DFT results

gamma-CuI [F-43m, cubic] / r2SCAN / longitudinal speed of sound: 3.36 km/s / transverse speed of sound: 1.68 km/s / Debye temperature: 184 K; vs experimental value: longitudinal speed of sound = 2.797 km/s (zincblende, single crystal, 300 K, Hill average of single-crystal constants, ultrasonic pulse), Debye temperature = 181 K (zincblende)
Cu3Mg(OH)6Cl2 [P-3m1] / BLYP / longitudinal speed of sound: 4.66 km/s / transverse speed of sound: 2.61 km/s / Debye temperature: 373 K
rutile NiF2 [P4_2/mnm, tetragonal] / r2SCAN+U / longitudinal speed of sound: 6.16 km/s / transverse speed of sound: 2.99 km/s / Debye temperature: 436 K; vs experimental value: longitudinal speed of sound = 6.147 km/s (rutile, 300 K, isotropic Hill average from single-crystal elastic constants, ultrasonic pulse), transverse speed of sound = 3.088 km/s (rutile, 300 K, isotropic Hill average from single-crystal elastic constants, ultrasonic pulse), Debye temperature = 459 K (single crystal, from elastic constants)
Al / OFR2 / longitudinal speed of sound: 7.15 km/s / transverse speed of sound: 3.80 km/s / Debye temperature: 502 K; vs experimental value: longitudinal speed of sound = 6.35 km/s (commercial purity 1100-O), transverse speed of sound = 3.04 km/s (polycrystal, 295 K), Debye temperature = 394 K (moderate-temperature value)
TiN / OFR2 / longitudinal speed of sound: 10.2 km/s / transverse speed of sound: 6.05 km/s / Debye temperature: 942 K; vs experimental value: longitudinal speed of sound = 9.4 km/s (Brillouin scattering), transverse speed of sound = 5.72 km/s (Brillouin scattering), Debye temperature = 636 K (B1, calorimetric, computed per mole of metal atoms, not per mole of all atoms, low-temperature specific heat)
huntite-type YAl3(BO3)4 / r2SCAN+D4 / longitudinal speed of sound: 9.38 km/s / transverse speed of sound: 4.96 km/s / Debye temperature: 785 K; vs experimental value: Debye temperature = 820 K (calorimetric, approximate, from specific heat at 1.5-25 K)